DFT results

Compound & Symmetry & System & Theory & Remark & Result & expt. \\
\hline
HfS$_{2}$ & - & 2D sheet, uniaxial Δa/a$_{0}$ = +2% at fixed transverse dimensions, with a the shortest lattice vector & PBEsol & - & electron affinity 5.2 eV & - \\
Zr3TiZn8 & R3m & +1.5% uniaxial strain along [0001] & PBEsol & - & volume 16 Å³ per atom & - \\
wurtzite InN & P63mc & +0.75% uniaxial strain along [1-100] & GFN1-xTB (tight binding) & - & lowest optical phonon at the zone centre (negative if imaginary) 67.70 cm⁻¹ & - \\
AsHfI & P3m1 & - & WC & doubtful: it includes the strain energy of another functional's geometry & formation energy -0.8 eV per atom & - \\
Hf5TaC4 & P-3m1 & on the lattice of Hf5VC4 & PBEsol & - & mean distance to the nearest neighbour 2.201 Å; mean distance from the Ta site to its 6 nearest neighbours 2.248 Å & - \\
O$_{5}$WZr & I4mm & at 6 GPa & PBEsol & - & change in volume -4.542 % & - \\
O$_{5}$TaV & P2$_{1}$/m & +2.4% (001) biaxial strain & PBEsol & - & longest distance from V to its first shell of neighbours 1.959 Å; strain normal to the (001) plane -1.932 % & - \\
SnGeC12 & R3m & - & PBEsol & - & formation energy 0.8 eV per atom & - \\
VN & P63/mmc & - & PET-OMat-S (machine-learned potential) & - & formation energy -1.1 eV per atom & VN (fcc, Fm-3m): formation enthalpy = -217.1 kJ/mol \\
ordered Cd$_{0.2}$Zn$_{0.8}$O & Cm & +0.8% (001) biaxial strain & vdW-DF & - & calculated band gap 0.7 eV & - \\
AgAu$_{2}$Sn$_{2}$ & I4$_{1}$/amd & - & PBEsol & - & density 11.29 g/cm³; mean distance to the nearest neighbour 2.765 Å; lattice constant a 5.067 Å; lattice constant c 16.93 Å; mean distance from the Au site to its 12 nearest neighbours 3.117 Å & - \\
NiSi & Pmmn & - & PET-OMat-S (machine-learned potential) & - & volume 12 Å³ per atom & NiSi (Pnma): volume = 12.10 Å³/atom (diffraction) \\
BiI$_{2}$NbP$_{2}$ & P2/m & - & PBE+D3(BJ) & - & mean distance from the Bi site to its 4 nearest neighbours 2.749 Å & - \\
CO$_{8}$Si$_{3}$ & P1 & - & MACE-MPA-0 (machine-learned potential) & without LO-TO splitting & highest zone-center phonon frequency 1174 cm⁻¹ & - \\
Hf2ZrGeO8 & Amm2 & - & PBEsol & - & density 8.355 g/cm³; mean distance to the nearest neighbour 1.957 Å; lattice constant a 3.567 Å; lattice constant b 6.867 Å; lattice constant c 10.53 Å; mean distance from the Ge site to its 4 nearest neighbours 1.901 Å & - \\
ferroelectric LiNbO3 & R3c & -1.5% biaxial strain in the (0001) plane & PBE & - & lattice constant a 5.108 Å; lattice constant c 14.13 Å; density 4.614 g/cm³; mean distance to the nearest neighbour 1.913 Å; shortest distance from Nb to its first shell of neighbours 1.882 Å; longest distance from Nb to its first shell of neighbours 1.882 Å & unstrained LiNbO3 (R3c): a = 5.147, c = 13.856 Å (298 K, stoichiometric composition, X-ray diffraction), density = 4.6 g/cm³ \\
AlB$_{3}$In$_{2}$N$_{6}$ & P31m & - & r2SCAN & - & lowest optical phonon at the zone centre (negative if imaginary) -204.0 cm⁻¹; mean electronic relative permittivity 5.894; long-wavelength refractive index (mean over directions) 2.428 & - \\
CGe$_{3}$Si$_{3}$ & Cm & -1% [001] uniaxial strain & PBEsol & - & density of states within about 0.4 eV of the Fermi level 0.075 states/eV per atom & - \\
O$_{8}$Sn$_{3}$Ti & Immm & -4.5% [100] uniaxial strain & rigid-ion Morse (force field) & - & lowest optical phonon at the zone centre (negative if imaginary) 140.4 cm⁻¹ & - \\
MoSeTe & P$\bar{6}$m2 & - & rev-vdW-DF2 & doubtful: the gap is so narrow that the bands may be inverted & mean electron effective mass 0.64 electron masses & - \\
Ga$_{2}$N$_{3}$Y & P$\bar{3}$m1 & - & r2SCAN & - & shear modulus (Hill average) 85.47 GPa; Young's modulus (Hill average) 224.4 GPa; elastic constant C11 358.3 GPa; elastic constant C12 141.6 GPa; elastic constant C13 93.86 GPa & - \\
C$_{7}$Mo$_{2}$W$_{5}$ & Cm & +3.6% [001] uniaxial strain & r2SCAN & - & volume 11 Å³ per atom & - \\
MgO$_{3}$Zr & Cm & -1.2% (001) biaxial strain & r2SCAN & - & calculated band gap 3.5 eV & - \\
AgScF4 & P4/mmm & - & PET-OMat-S (machine-learned potential) & - & volume 18 Å³ per atom & - \\
Hf2Nb2CrN5 & I4/mmm & - & r2SCAN & - & net magnetic moment 0.3 μB per atom & - \\
ordered Mo$_{0.875}$W$_{0.125}$ & Im$\bar{3}$m & -1% [001] uniaxial strain & EAM (force field) & - & energy relative to the unstrained cell 1.852 meV/atom; uniaxial stress, positive in tension -3.773 GPa & - \\
GaIn$_{2}$O$_{6}$Sc & R3 & -3.6% (0001) biaxial strain & r2SCAN+D3(BJ) & - & volume 11 Å³ per atom & - \\
InAlN2 & P3m1 & at 6 GPa & PBE & - & lattice constant a 3.292 Å; lattice constant c 5.445 Å; density 5.518 g/cm³; mean distance to the nearest neighbour 1.945 Å & - \\
GeN$_{4}$Si$_{2}$ & Pm & - & PBE & - & volume 11 Å³ per atom & - \\
NiSi2 & Fm-3m & -1.5% uniaxial strain along [001] & PET-MAD-S 1.6 (machine-learned potential) & without LO-TO splitting & highest zone-center phonon frequency 354 cm⁻¹ & - \\
α-CdO$_{4}$S & - & -4.5% strain along [001], no Poisson relaxation & PBE & - & energy relative to the unstrained cell 8.095 meV/atom; uniaxial stress, positive in tension -4.119 GPa & - \\
HfGeO4 & Cmmm & -1% biaxial strain in the (001) plane & LAK & - & mean electron effective mass 0.39 electron masses & - \\